Computed values

crystal, symmetry, theory, remark, V/N [Å^3/atom], experimental value
tetragonal BaTiO3, P4mm, PET-OMat-S (machine-learned potential), -, 14, "volume = 12.81 Å³/atom (298 K, diffraction)"
Al₄InGaP₄As₂, Cm, DFT-r2SCAN, -, 22, -
Zr4CoNiPt2, Pm, DFT-r2SCAN, -, 18, -
PtAu₂, P-3m1, EAM (force field), -, 18, -
U₃FePt₂Ga₃, P-6, DFT-PBEsol, doubtful, 18, -
platinum disulphide (PtS₂), C2/m, r2SCAN+D3(BJ), -, 19, PtS2 (P-3m1): volume = 18.26 Å³/atom (diffraction)
NbGeTe₄, Cmc2₁, rVV10, -, 29, -
NbMoW12Al2, C2/m, r2SCAN+SOC, -, 16, -
CuHg₃Co₄S₈, R-3m, DFT-r2SCAN, -, 18, -
Si₄C₃Ge, Pmc2₁, DFT-HSE06, -, 12, -
YbCuSb₂, P4/nmm, DFT-r2SCAN, -, 23, -
InSn, P-6m2, DFT-PBEsol, -, 26, -
HfTiPd₄, Cmmm, DFT-r2SCAN, -, 16, -
vanadium(III) oxyfluoride (VOF), P4₁2₁2, r2SCAN+D3(BJ)-ATM, -, 11, -
Mo₃WAu₈, Imm2, DFT-PBEsol, -, 16, -
Sc4Pd2Ag, R-3m, DFT-PBEsol, -, 20, -
TaNb₂VS₁₀, Pm, r2SCAN+D3(BJ), -, 27, -
Al₂Rh₂Ni₃Ag, P-4m2, DFT-PBEsol, -, 13, -
Ti₂BiSb, P2₁, HSE12s, -, 20, -
SrMg₆AlIn, P4mm, DFT-PBEsol, -, 25, -
Fr₂KCl₃, P-3m1, DFT-PBEsol, -, 39, -
Nb₂Mo₂WAl, Cm, DFT-PBEsol, -, 16, -
MgScPt₆, P4/mmm, MACE-MPA-0 (machine-learned potential), -, 16, -
TiTaMo₂, Cmcm, DFT-r2SCAN, -, 16, -